Q: What does PBE0@PBE give for α-quartz germania (+0.75% biaxial strain parallel to (11-20))?
A: The theoretical smallest direct gap is 5.878 eV.
In experiments on unstrained GeO2 (hexagonal, quartz type, P3121), the band gap is 6.6 eV.

Q: What does r2SCAN meta-GGA give for corundum-type gallium(III) oxide (+2% strain along [0001], no Poisson relaxation)?
A: The theoretical smallest direct gap is 3.471 eV.
As measured, unstrained Ga2O3 (α (corundum), R-3c) has a smallest direct gap of 5.3 eV.

Task: estimate the DFT (PBEsol) result for GaAlO3 [Cm] (-2.4% biaxial strain in the (100) plane).
Answer: theoretical smallest direct gap 3.417 eV
As measured, GaAlO3 (alloy, R-3c) has a band gap of 6.45 eV (film, XPS energy-loss onset).

Task: estimate the HSE06@PBE result for monoclinic In2AlAs3 [Cc] (-2% biaxial strain parallel to (010)).
Answer: theoretical smallest direct gap 1.094 eV

Task: estimate the HSE06 hybrid DFT result for rhombohedral bismuth(III) selenide [R-3m] (under 1.5 GPa).
Answer: theoretical smallest direct gap 0.438 eV
Experiment gives Bi2Se3 (rhombohedral, R-3m) at ambient pressure a band gap of 0.3 eV (single crystal).

Q: What does PBE+rVV10L give for KRbAu2O4 [Amm2] (-3% biaxial strain in the (001) plane)?
A: The theoretical smallest direct gap is 1.982 eV.

Q: What does HSE06@PBE give for trigonal GaAlN2 [P3m1] (-1% biaxial strain parallel to (0001))?
A: The theoretical smallest direct gap is 4.129 eV.

Q: What does PBE0@PBE give for tetragonal HfSi5N8 [I-4]?
A: The theoretical smallest direct gap is 5.562 eV.